Simulation summary

With DFT (PBE), we obtain for CdZnNb2S7 (space group #5) (remark: doubtful) a CBM effective mass of 1.25 mₑ.
Calculations on a sheet of SnTe (+0.75% uniaxial strain in its plane, at right angles to a shortest lattice vector) with DFT (PBEsol) (remark: doubtful: the k-points may have missed a band edge, or a crossing of bands) yield a CBM depth below vacuum of 3.46 eV.
Calculations on antiperovskite Sr3PbO (space group Pm-3m) with DFT-LDA yield a V/N of 26.0 Å3/atom. Measurements on it find a volume of 27.32 Å³/atom (diffraction).
Calculations on Zr3Ti3In2C2 (space group #115) (+2.25% equibiaxial strain in (001), other strain components zero) with DFT (PBE) yield a N(E) within ~0.2 eV of E_F of 0.727 states/eV per atom, a strain energy per atom of 15.57 meV per atom and an average in-plane stress (tensile positive) of 6.846 GPa.
With hybrid DFT (HSE06), we obtain for Pb2MgSeTe2 (space group #156) (at 3 gigapascals) a theoretical E_gap of 0.47 eV.
Calculations on GeZr3O8 (space group #115) with DFT (PBE) yield a V/N of 11.3 Å3/atom. When GeZr3O8 (I-42m) is measured, the volume is 10.91 Å³/atom (diffraction).
Calculations on Sr2Ga3Al5 (space group #3) with DFT-LDA yield a theoretical E_gap of 0.00 eV.
With DFT (PBE), we obtain for Al4AsPSb2 (space group #6) (at 3 gigapascals) a theoretical E_gap of 0.57 eV.
With DFT-LDA, we obtain for InAlN2 (space group #156) (under biaxial strain of -1% in the (0001) plane) a lowest zone-center optical phonon frequency (negative if imaginary) of 143.9 cm^-1.
With rev-vdW-DF2, we obtain for ZrTaCo6Al4 (space group #25) a N(E) within ~0.4 eV of E_F of 0.593 states/eV per atom, a spin polarization P close to the Fermi level of 14.35 % and a largest on-site spin moment of 0.534 μB.
With DFT (PBEsol), we obtain for λ-MnO2 (under biaxial strain of -2.25% in the (001) plane) a density ρ of 4.594 g/cm^3, a mean nearest-neighbour distance of 1.887 Å, a shortest bond length from Mn to its first coordination sphere of 1.887 Å, a maximum first-shell Mn–neighbour separation r_max of 1.905 Å and a relative change in the (001) interplanar spacing of 1.994 %. Measurements on unstrained MnO2 (pyrolusite, P42/mnm) find a density of 5 g/cm³.
With rVV10, we obtain for Re4S3Te5 (space group #156) a density ρ of 9.049 g/cm^3, a mean nearest-neighbour distance of 2.591 Å, an a-axis lattice constant of 3.387 Å and an average distance from the Re site to its 6 nearest neighbors of 2.643 Å.